DFT results

compound  space group  theory  formation energy from the elements [eV/atom]  experiment
tetragonal intermetallic MgCu3  P-4m2, tetragonal  r²SCAN  -0.06  -
Sr3SnSeS3  R3m  r²SCAN  -1.94  -
triclinic Dy4Sn3O12 (dysprosium tin oxide)  P-1, triclinic  r²SCAN  -2.96  -
triclinic Ti8La7Sb8AsO48  P1, triclinic  HSE  -2.58  -
rhombohedral ordered Hg0.2Zn0.8Te  R3m, rhombohedral  r2SCAN+rVV10  -0.45  -
tetragonal La2S3 (lanthanum sulfide)  I-42d, tetragonal  r2SCAN+rVV10  -2.52  La2.667S4 (alloy, I-43d): formation enthalpy = -1613 kJ/mol
BaCdO2  P3221  r²SCAN  -1.99  -
monoclinic BeRb2SiTe2Se2  C2/c, monoclinic  r2SCAN+rVV10  -0.91  -
rhombohedral Sr3BaTe2Se2  R-3m, rhombohedral  r²SCAN  -2.18  -
Ba2HfGeO6  Fm-3m  HSE  -2.85  -
Sr16Ti6IrNbO32  P-1  r2SCANh  -3.21  -
tetragonal LaPd4AuSi (lanthanum palladium gold silicide)  P4/mmm, tetragonal  r²SCAN  -0.66  -